Simulation summary

With r2SCAN+D4, we obtain for MnGeO3 (space group Pbca) a ΔE$_f$ of -1.9 eV per atom.
With r2SCAN-L, we obtain for rock-salt CsF (space group Fm-3m) a ΔE$_f$ of -2.7 eV per atom. As measured, CsF (Fm-3m) has a formation enthalpy of -131.8 kcal/mol (single crystal, 298 K).
Calculations on spinel Cr$_2$HgS$_4$ with r²SCAN yield a ΔE$_f$ of -0.9 eV per atom.
With GGA-PBEsol, we obtain for cubic Gd$_2$O$_3$ a ΔE$_f$ of -3.5 eV per atom. Measurements on Gd2O3 (Ia-3) find a formation enthalpy of -433.9 kcal/mol (298 K, combustion calorimetry).
Calculations on PdCoO$_2$ delafossite with HSE06 yield a ΔE$_f$ of -1.0 eV per atom.
With r2SCAN+D3, we obtain for tetragonal WOCl$_4$ (space group I4, tetragonal) (remark: D3 may have made this false) a ΔE$_f$ of -1.4 eV per atom. As measured, it has a formation enthalpy of -671.1 kJ/mol, or -1.159 eV/atom (tetragonal, 298 K).
Calculations on CaCu5-type Ni$_5$La (space group P6/mmm, hexagonal) with vdW-DF2 yield a ΔE$_f$ of -0.4 eV per atom. Experiment gives it a formation enthalpy of -159.1 kJ/mol, or -0.2748 eV/atom (298 K, HCl solution calorimetry).
With LAK, we obtain for pyrite-type SiAs$_2$ a ΔE$_f$ of 0.2 eV per atom. In the lab, SiAs2 (Pbam) shows a formation enthalpy of -11.1 kJ/mol, or -0.03835 eV/atom (298 K, direct synthesis drop calorimetry).